According to PBEsol, a (110) film of Cs (about 8 Å thick, with Ba for the outermost Cs) has a mean distance to the nearest neighbour of 4.535 Å, a height between the outermost atoms of 4.247 Å and a distance from a replaced site to the nearest atom of the rest of the film of 5.113 Å.

At the PET-OMat-S (machine-learned potential) level, a neutral Si vacancy (V$_{Si}$) (next to 3 Mo, 5 Si and 2 W) in monoclinic ordered W$_{0.5}$Mo$_{0.5}$Si$_{2}$ (space group No. 12) (36-atom cell, from the pure elements) shows a formation energy of 2.06 eV.

At the PBE+U level, the (11-20) surface of YCuOTe (space group P3m1) (8.0 Å film) shows an electron affinity of 2.54 eV.

According to MACE-MPA-0 (machine-learned potential), the (100) surface of orthorhombic LiGaS$_{2}$ (lithium gallium sulfide) (space group No. 33) (6.5 Å film) has a surface energy of 0.46 J/m².

According to PBEsol, the cubic TiMg(110) surface (space group No. 221) (11.8 Å film) has a density of states within about 0.2 eV of the Fermi level of 1.518 states/eV per atom.

At the PBE level, InP (indium(III) phosphide) shows a volume of 26.4 Å³ per atom. As measured, it has a volume of 25.03 Å³/atom (diffraction).

At the HSE06@PBE level, the rock salt magnesium sulphide(110) surface (space group No. 225) (9.2 Å film) shows a calculated band gap of 2.48 eV.

At the PET-OMat-S (machine-learned potential) level, rhombohedral ordered In$_{0.6}$Al$_{0.4}$P (space group No. 160) shows a lowest optical phonon at the zone centre (negative if imaginary) of 42.39 cm⁻¹.

According to PBE, Pb substituting for In in CuInSSe (space group P3m1) (1 in 9) has a density of states within about 0.4 eV of the Fermi level of 0.185 states/eV per atom.

According to HSE06, a neutral Te vacancy (site 4 of 4) in W3MoSe4Te4 (space group P3m1) (36-atom cell) has a calculated widest gap near the Fermi level of 0.498 eV and a calculated gap between filled and empty levels of 0.498 eV.

At the PBE level, the (10-10) surface of hexagonal VN (vanadium mononitride) (space group No. 194) (7.1 Å film) shows a density of states within about 0.2 eV of the Fermi level of 0.674 states/eV per atom.

At the PBEsol level, the trigonal Li$_{2}$SnN$_{2}$(11-20) surface (space group No. 164) (8.1 Å film) shows an electron affinity of 3.67 eV.

At the PBE level, the trigonal CoCu(10-10) surface (space group No. 164) (8.6 Å film) shows a density of states within about 0.2 eV of the Fermi level of 0.684 states/eV per atom, a spin polarisation near the Fermi level of -51.38 % and a largest spin moment on one atom of 1.710 μB.

According to PBEsol, rhombohedral TiGaCl$_{6}$ (space group No. 146) has a magnetic moment of 0.12 μB per atom.

According to PBE+D3(BJ), As on the Se site (As$_{Se}$) (site 2 of 3) in trigonal In$_{2}$Ga$_{2}$SSe$_{3}$ (space group No. 156) (8.33% As) has a lattice constant a of 3.878 Å, a lattice constant c of 15.78 Å, a mean distance from the doped site to its 3 nearest neighbours of 2.436 Å and a change in volume per atom of -1.066 %.

According to r²SCAN, a neutral O vacancy (V$_{O}$) (site 5 of 6) in orthorhombic ordered Hf$_{0.75}$Zr$_{0.25}$O$_{2}$ (space group No. 38) (24-atom cell, from the pure elements) (remark: doubtful: it includes the strain energy of another functional's geometry) has a formation energy of 6.79 eV.

According to r²SCAN+rVV10, an atomically thin sheet of rhombohedral AsSbI$_{6}$ (space group No. 146) (2 layers) has an electron affinity of 3.97 eV.

According to PBEsol, the orthorhombic TiTaSi$_{4}$(110) surface (space group No. 22) (6.2 Å film) has a mean distance to the nearest neighbour of 2.443 Å, a distance between the film's outermost nuclei of 5.545 Å and a shortest distance between two atoms of 2.375 Å.

According to PW91, the tetragonal ordered Si$_{0.5}$Ge$_{0.5}$(100) surface (space group No. 119) (7.8 Å film, hydrogen-capped) has an electron affinity of 3.38 eV.

At the HSE06@PBE level, the hexagonal zinc(II) selenide(10-10) surface (13.8 Å film) shows an ionization energy of 6.32 eV. In experiments on ZnSe (F-43m), the ionisation energy is 6.82 eV (vacuum-cleaved surface).

According to PBE+D3(BJ), a sheet of HfZrP2Cl2 (space group Pm) (1 layer) has a formation energy of -1.06 eV per atom.

At the PBE level, Cl on the S site (Cl$_{S}$) (next to 3 Ti) in hexagonal Na$_{2}$CuTiS$_{4}$ (space group No. 187) (25% Cl) (remark: doubtful: the cell isn't fully relaxed) shows a density of states within about 0.4 eV of the Fermi level of 0.375 states/eV per atom.

According to LDA, orthorhombic RbAlHf$_{2}$S$_{5}$O (space group No. 38) (remark: doubtful: the cell and its end members may not have kept one structure) has an energy of mixing from RbAlHf2O6 and RbAlHf2S6 in the P4/mmm structure of -55.18 meV/atom.

At the PBEsol level, neutral Si on the Ge site (Si$_{Ge}$) in orthorhombic ordered Si$_{0.5}$Ge$_{0.25}$Sn$_{0.25}$ (space group No. 25) (32-atom cell, from the pure elements) shows a formation energy of 0.09 eV.

At the PET-MAD-S 1.6 (machine-learned potential) level, tetragonal YSc$_{4}$N$_{5}$ (space group No. 87) shows a lowest optical phonon at the zone centre (negative if imaginary) of 205.6 cm⁻¹.

At the PBE level, the (11-20) surface of rhombohedral BP (boron phosphide) (space group No. 166) (6.4 Å film) shows a mean distance to the nearest neighbour of 1.805 Å, a distance between the film's outermost nuclei of 5.173 Å and a shortest distance between two atoms of 1.659 Å.

At the PBE level, the (100) surface of IrO2 (space group P42/mnm) (4.5 Å film) shows a density of states within about 0.2 eV of the Fermi level of 0.927 states/eV per atom.

According to RPBE, trigonal PbSnZnSe$_{3}$ (space group No. 156) has a density of states within about 0.4 eV of the Fermi level of 0.059 states/eV per atom.

At the PBEsol level, the monoclinic Ag$_{2}$PdSn(010) surface (space group No. 11) (9.4 Å film) (remark: doubtful) shows a density of states within about 0.2 eV of the Fermi level of 0.423 states/eV per atom.

According to PBEsol, a thin film exposing the (100) face of NiSi (nickel monosilicide) (about 8 Å thick) has a lattice constant a of 3.375 Å, a lattice constant b of 5.507 Å, a mean distance to the nearest neighbour of 2.262 Å and a height between the outermost atoms of 6.619 Å.

According to PBE, Co2NiRuSi8 (space group I4/mmm) has a density of states within about 0.4 eV of the Fermi level of 0.364 states/eV per atom.

At the PBE+D3 level, the hexagonal Cu$_{3}$Sn(0001) surface (space group No. 194) (6.5 Å film) shows a work function of 4.55 eV.